Simulation summary

HfMoN₂ (space group #164) (+2% biaxial strain in the (11-20) plane, other dimensions held) was studied in PBE, where its density of states within about 0.2 eV of the Fermi level equals 0.292 states/eV per atom, its energy relative to the unstrained cell equals 19.38 meV/atom and its mean in-plane stress, positive in tension equals 13.66 GPa.
Within PBE, C15 ScAl₂ is found to have a density of 3.009 g/cm³, a mean distance to the nearest neighbour of 2.837 Å, a lattice constant a of 7.587 Å and a mean distance from the Al site to its 6 nearest neighbours of 2.682 Å. In experiments on it, the density is 3.017 g/cm³ (X-ray density) and a = 7.58 Å (powder XRD).
Mn₃Co₂Ni (space group #123) was studied in LDA (VWN), where its calculated band gap equals 0.00 eV.
Within PBE, CuPt-ordered In₂SbAs (remark: without LO-TO splitting) is found to have a highest zone-center phonon frequency of 193 cm⁻¹.
Within PBE+rVV10L, Sb₂PClI₂ (space group #26) is found to have a calculated band gap of 0.46 eV.
gallium arsenide (GaAs) was studied in PBEsol, where its calculated band gap equals 0.42 eV. In experiments on it, the band gap is 1.43 eV (bulk).
Within PET-MAD-S 1.6 (machine-learned potential), orthorhombic iron diselenide is found to have a shear modulus (Hill average) of 90.79 GPa and a Young's modulus (Hill average) of 216.3 GPa.
BaSrTi2O6 (space group Pm) was studied in PBEsol, where its volume equals 12.3 Å³ per atom.
Within PBEsol, a sheet of AlSb is found to have a work function of 4.18 eV.
CdZnO2 (space group P-4m2) (on the lattice of MgZnO2) was studied in r²SCAN, where its calculated band gap equals 0.42 eV.
Within LAK, WRuIrCo (space group #47) (on the lattice of NbRuIrCo) is found to have a density of states within about 0.2 eV of the Fermi level of 0.686 states/eV per atom, a mean Fermi velocity of 3.780 10⁵ m/s, a spin polarisation near the Fermi level of -19.03 % and a largest spin moment on one atom of 1.852 μB.
Au₄PbSnP₄ (space group #38) (-2.25% biaxial strain in the (001) plane) was studied in revPBE (remark: doubtful), where its density of states at the Fermi level equals 0.332 states/eV per atom.
Ti2GeO (space group Cmmm) was studied in PBEsol, where its formation energy equals -1.34 eV per atom.
Within r²SCAN, Sn₂Si (space group #74) (+0.5% uniaxial strain along [010]) is found to have a longest distance from Sn to its first shell of neighbours of 2.787 Å and a mean transverse strain of -0.118 %.
Ti₂Sn₃O₁₀ (space group #65) was studied in PBE, where its volume equals 11.8 Å³ per atom.
A 2D slab of zinc thioaluminate (ZnAl₂S₄) was studied in HSE03, where its calculated band gap equals 0.00 eV.
inverse Heusler Mn₂CoGe (space group #216) (+0.5% uniaxial strain along [001]) was studied in CHGNet 0.3.0 (machine-learned potential), where its energy relative to the unstrained cell equals 0.004 meV/atom and its uniaxial stress, positive in tension equals 0.053 GPa.
LiEuPb (space group P63mc) was studied in PBE+U, where its calculated gap between filled and empty bands at the mesh's k-points, which can be wider than the band gap (0 if under 0.1 eV) equals 0.00 eV.
Within PBEsol, InGaAlSb₃ (space group #156) is found to have a bulk modulus of 49 GPa.
WMoS₄ (space group #187) (at 6 GPa) was studied in PBE+D3(BJ), where its change in volume equals -7.701 %.
Within PET-OMAD-S (machine-learned potential), hcp magnesium (space group #194) (-2.4% biaxial strain in the (11-20) plane) is found to have an energy relative to the unstrained cell of 5.776 meV/atom and a mean in-plane stress, positive in tension of -1.708 GPa.
Cs₂Zn₂Cl₃Br₃ (space group #187) (+2.4% biaxial strain in the (10-10) plane) was studied in PBEsol+D3(BJ), where its volume equals 28.2 Å³ per atom.
TiO2 (space group P42/mnm) (on the lattice of SnO2) was studied in PBE (remark: without LO-TO splitting), where its highest zone-center phonon frequency equals 602 cm⁻¹. In the lab, unstrained TiO2 (rutile, P42/mnm) shows a highest zone-centre phonon of 826 cm⁻¹ (Raman-active B2g mode).
MoAl (space group #65) (+3% uniaxial strain along [100]) was studied in PBEsol, where its lowest optical phonon at the zone centre (negative if imaginary) equals 104.1 cm⁻¹.